- Hg2ZnTe3 (Cc): HSE06 calculated smallest valence-to-conduction band separation at the same k-point 0.59 eV, calculated band gap with SOC 0.29 eV
- BeCdSn2As4 (I-4): HSE06 calculated smallest valence-to-conduction band separation at the same k-point 0.79 eV, calculated band gap with SOC 0.67 eV
- Mn4Ta2O9 (P-3c1): HSE06 calculated smallest valence-to-conduction band separation at the same k-point 4.05 eV [experimental value: band gap 3.5 eV (powder, UV-vis diffuse reflectance)]
- La4Bi2O9 (P1): HSE06 calculated smallest valence-to-conduction band separation at the same k-point 3.86 eV, calculated band gap with SOC 3.52 eV, density 6.22 g cm⁻³, energy above the convex hull of competing phases 86 meV/atom
- Ba2La2O5 (Cmce): HSE06 calculated smallest valence-to-conduction band separation at the same k-point 4.67 eV, calculated band gap with SOC 4.58 eV, density 6.75 g cm⁻³, energy above the convex hull of competing phases 54 meV/atom
- CdIn4As4Se (R3m): HSE06 calculated smallest valence-to-conduction band separation at the same k-point 0.37 eV
- CsLaCdS3 (Cmcm): HSE06 calculated smallest valence-to-conduction band separation at the same k-point 3.61 eV, calculated band gap with SOC 3.57 eV, density 4.18 g cm⁻³, energy above the convex hull of competing phases 2 meV/atom
- Bi2TiO5 (Cmc21): r2SCAN0 calculated smallest valence-to-conduction band separation at the same k-point 4.99 eV, calculated band gap with SOC 4.70 eV, density 7.32 g cm⁻³, energy above the convex hull of competing phases 14 meV/atom